First-principles data

Compound & Space group & System & Method & Result & experiment \\
\hline
B1 N3 Zr4 & No. 221 & - & OFR2 & atomic volume 12 Å^3/atom & - \\
Ni3Ga & I4/mmm & - & HSE & enthalpy of formation -0.2 eV atom⁻¹ & - \\
LiMnAs & P4/nmm & +1% biaxial strain in the (100) plane & GGA-PBEsol & c-axis lattice parameter 6.099 Å; crystal density 4.478 g/cc; average nearest-neighbor distance 2.520 Å; min. Mn–1NN distance 2.473 Å; distance from Mn to its farthest first-shell neighbor 2.481 Å; lattice strain perpendicular to the (100) planes -0.551 % & unstrained LiMnAs (LiMnP type, P4/nmm): density 4.02 g/cm³ (measured density); unstrained LiMnAs (P4/nmm): a = 4.263, c = 6.179 Å (diffraction) \\
Co2 Sn3 & No. 116 & -1% (001) biaxial strain & MACE-MPA-0 (machine-learned potential) & atomic volume 18 Å^3/atom & - \\
Ti5Ge2Si3 & P2/m & - & MACE-MPA-0 (machine-learned potential) & atomic volume 15 Å^3/atom & - \\
Cu2 Ga1 S4 Sc1 & No. 82 & - & MACE-MPA-0 (machine-learned potential) & enthalpy of formation -0.9 eV atom⁻¹ & - \\
C6 Cl2 N2 S4 & No. 14 & pressure: 2 GPa & r²SCAN+D3(BJ) & conduction-band effective mass 1.15 m₀ & - \\
Fe1 Ni3 S4 & No. 215 & +2% (001) biaxial strain & DFT-LDA & near-Fermi-level density of states (DOS, window half-width ≈ 0.2 eV) 0.600 states/eV per atom; degree of spin polarisation around E_F 43.71 %; largest on-site spin moment 0.701 Bohr magnetons & - \\
Al1 C4 W2 Zr1 & No. 12 & - & r²SCAN & theoretical band-gap energy 0.0 eV & - \\
In1 Mg2 Na1 Se4 & No. 39 & - & GGA-PBEsol & conduction-band effective mass 0.19 m₀ & - \\
C₃H₆CrN₂O₆ & No. 11 & -0.75% (001) biaxial strain & SG4 & theoretical band-gap energy 1.4 eV & - \\
Al1 B4 N5 & No. 82 & uniaxially strained by -1.5% along [001] & GGA-PBEsol & harmonic average of the effective mass of holes over crystal directions 0.631 m₀; strain energy E_s 2.484 meV atom⁻¹; uniaxial stress (tension positive) -7.641 GPa & - \\